## Ta2MoHg (space group Fm-3m), at 4 GPa
DFT-LDA results
lowest zone-centre optic mode frequency (negative when imaginary): 122.7 cm⁻¹

## cubic perovskite SrCoO3 (space group Pm-3m), -1.6% biaxial strain in the (001) plane
optB88-vdW results
magnetic moment: 0.51 Bohr magnetons per atom
experimental value: unstrained SrCoO3 (cubic perovskite, Pm-3m): saturation moment per atom 0.5 μB

## Cr3PtN (space group Pm-3m), spins ferromagnetic
GGA-PBEsol results
DOS near EF (about ±0.4 eV): 1.233 states/eV per atom
DOS spin polarization near EF: 1.87 %
largest on-site spin moment: 0.223 μ_B

## monoclinic Ge4SSe2Te (space group Pm), (001) plane strained biaxially by -1%
rev-vdW-DF2 results
lattice parameter along the a axis: 4.431 angstrom
lattice parameter b: 3.875 angstrom
cell length c: 11.13 angstrom
crystal density: 5.282 g/cc
mean NN distance: 2.554 angstrom
d_min(S–first shell): 2.424 angstrom

## monoclinic Sc4Se3Te3 (space group P2/m)
PBE+D3(BJ) results
crystal density: 5.118 g/cc
mean NN distance: 2.705 angstrom
lattice parameter along the a axis: 6.841 angstrom
lattice parameter b: 3.947 angstrom
cell length c: 9.844 angstrom
β (conventional cell): 102.6 deg

## In2GaAlS6 (space group P-6m2)
GGA-PBEsol results
electron effective mass m*: 0.09 m₀

## orthorhombic CsPbBr3 (space group Amm2)
PET-OMat-S (machine-learned potential) results
atomic volume: 42.1 Å³/atom
experimental value: CsPbBr3 (Pnma): volume 39.83 Å³/atom (diffraction)

## L10 NiFe (space group P4/mmm)
GGA-PBE results
atomic volume: 11.4 Å³/atom
experimental value: volume 11.49 Å³/atom (diffraction)